DFT results

* Na2LiUO4 (space group I4/mmm): r²SCAN calculated band-gap energy 1.5 eV
* Ho2MgGeO6 (space group P2_1/c): HSE highest principal lattice thermal conductivity at 300 K from the Peierls–Boltzmann equation with the HSE06 hybrid functional 6.98 W m-1 K-1
* LTO La2NiO4: r²SCAN+U K0 141 GPa
* BaSn2Bi (space group Cm): r²SCAN V/N 33 Å³/atom
* Ca2Sb2O7 (space group Imma): r²SCAN density 5.17 g cm⁻³, energy above the convex hull of competing phases -81 meV/atom, E_coh per atom 5.01 eV atom⁻¹
* K3TiSe3 (space group P2_1/c): r²SCAN+rVV10 formation enthalpy -1.4 eV atom⁻¹
* MgMnTe2 (space group P-4m2): HSE calculated smallest direct gap 3.25 eV, calculated band gap with SOC 3.07 eV
* MgNiP (space group Pnma): r²SCAN unscreened plasma frequency ωp from the r²SCAN functional 3.89 eV, ρ(300 K) for 8 nm × 8 nm wire from r2SCAN 27.2 μΩ cm, electrical resistivity due to phonon scattering at 77 K, calculated with Ziman's formula and the r2SCAN functional 4.61 μΩ cm, electron transport lifetime τtr at 300 K (Drude model, r2SCAN) 10.3 fs, temperature coefficient of the phonon-limited resistivity at 300 K 0.372 % per K, ratio of the largest to the smallest principal resistivity calculated with r2SCAN 4.33
* V4W3Al (space group Im-3m): r²SCAN, for the best-conducting or the mean polarisation (remark: above a zero of ε1 at 0.55 eV that is too damped to count) lowest plasmon energy (best-conducting or mean polarization) 14.80 eV
* SnAsSe (space group Pnna): HSE06+D3 calculated smallest direct gap 1.87 eV, density 5.57 g cm⁻³, energy above the convex hull of competing phases 122 meV/atom
* CsNiCrF6 (space group Imma): r²SCAN+U formation enthalpy -2.9 eV atom⁻¹
* Ca3GaAs3 (space group Pnma): r²SCAN K0 50 GPa
* GeI2 (germanium diiodide) (space group R-3m): HSE06+D3 highest zone-centre vibrational wavenumber from HSE06, excluding the LO shift 184 cm^-1, HSE06 intensity of the strongest IR band as a share of the total IR intensity 93 %, HSE06 IIR of the most intense line 772 km/mol per formula unit, total IR intensity per unit volume (HSE06) 8.17 km/mol per Å³, wavenumber of the most intense infrared band calculated with HSE06 73 cm^-1
* BaSn3O4 (space group R3m): r²SCAN V/N 21 Å³/atom
* Ta2GeC (space group P6_3/mmc): r²SCAN modulus of rigidity (G) 114 GPa, E 293 GPa
* HfPd15Pb4 (space group P4/mmm): r²SCAN electrical resistivity at 300 K 43 μΩ cm
* Al11Se16 (space group P-4m2), (110) facet: r²SCAN VBM depth below vacuum 5.7 eV
* LiLaNdSbO6 (space group P-1): HSE (remark: 4f levels left out) calculated smallest direct gap 6.22 eV
* Lu3ScO6 (space group R-3): r²SCAN density 8.27 g cm⁻³, energy above the convex hull of competing phases -1 meV/atom, E_coh per atom 7.27 eV atom⁻¹
* Sr2Al2SiO7 (space group P2_1): r²SCAN formation enthalpy -3.3 eV atom⁻¹; vs lab value: Sr2Al2SiO7 (P-421m): formation enthalpy = -941.83 kcal/mol (298 K)
* Li2Ni3Zn4 (space group P-3m1): r²SCAN ρel-ph (T = 300 K, lowest-resistivity direction) 9.21 μΩ cm, ratio of the resistivity along the least conductive direction to that along the most conductive 1.76, electrical resistivity due to phonon scattering at 77 K, calculated with Ziman's formula and the r2SCAN functional 1.73 μΩ cm, temperature coefficient of the phonon-limited resistivity at 300 K in r2SCAN 0.368 % per K, electron transport lifetime τtr at 300 K (Drude model, r2SCAN) 15.0 fs, unscreened plasma frequency ωp from the r²SCAN functional 5.51 eV
* YVO4 (yttrium orthovanadate) (space group I4_1/amd): r²SCAN+U V/N 13 Å³/atom; vs lab value: volume = 13.28 Å³/atom (diffraction)
* TbVO3 (space group Pnma): r²SCAN (remark: 4f moments left out; the magnetic order is undecided) highest magnetic moment on any atom 1.47 μB, saturation magnetization 0.00 T, E(lowest non-FM order) − E(FM) -0.8 meV per magnetic atom; vs lab value: ordered moment = 7.6 μB (for Tb, 1.5 K)
* Sr3Sc2O6 (space group I4/mmm), temperature: 300: self-consistent phonons (a learned potential corrected by PBEsol, on DFT's structure as the potential relaxed it when warm) lowest static phonon frequency in the supercell at 300 K from SCPH with a PBEsol-corrected machine-learning potential -20 cm^-1, lowest static phonon frequency among modes that double the unit cell at 300 K from SCPH using a potential corrected to PBEsol -20 cm^-1, static frequency of the lowest zone-center optical phonon at 300 K (SCPH, PBEsol-corrected potential) 75 cm^-1, anharmonicity measure σ at 300 K including zero-point motion (SCPH, PBEsol-corrected potential) 0.258, atomic volume at 300 K from SCPH with a PBEsol-corrected machine-learning potential 14.95 Å³/atom, dynamical stabilization temperature (SCPH, PBEsol-corrected potential) 370 K
* perite PbBiO2Cl: r²SCAN V/N 20 Å³/atom; vs lab value: volume = 19.49 Å³/atom (diffraction)
* Co7Ni2 (space group P-31m): r²SCAN fraction of the positive contribution to thermal expansion canceled by modes with negative Grüneisen parameters at 300 K (r2SCAN) 0.00 %, αV/3 at 300 K (r2SCAN, full QHA) 11.8 ppm/K, thermal expansion mismatch (r2SCAN mean αL at 300 K vs. 21 × 10⁻⁶/K) 9.9 ppm/K
* TiVP (space group Pnma), (101) facet: r²SCAN specific surface energy 2.4 J/m²
* hexagonal Laves phase TaCr2: r²SCAN density 11.53 g cm⁻³, energy above the convex hull of competing phases 72 meV/atom, E_coh per atom 4.91 eV atom⁻¹, total DOS at the Fermi energy 0.76 per eV per atom; vs lab value: density = 11.2 g/cm³ (C14)
* La3Bi7 (space group Cmmm): r²SCAN density 9.74 g cm⁻³, energy above the convex hull of competing phases 73 meV/atom, E_coh per atom 3.49 eV atom⁻¹, total DOS at the Fermi energy 0.55 per eV per atom
* Cd4ZnTe5 (space group I-4): r²SCAN V/N 34 Å³/atom
* Li4Ca3Si2N6 (space group C2/m): r²SCAN formation enthalpy -1.2 eV atom⁻¹
* In2Te2Se (space group Cc): Kwant, on bands from HSE06 with spin-orbit coupling forward peak current density of the tunnel junction 1.9 log₁₀ of A/cm², zero-bias tunneling resistance -3.5 log₁₀ of Ω cm², tunneling current density at 0.3 V reverse bias 3.75 log₁₀ of A/cm²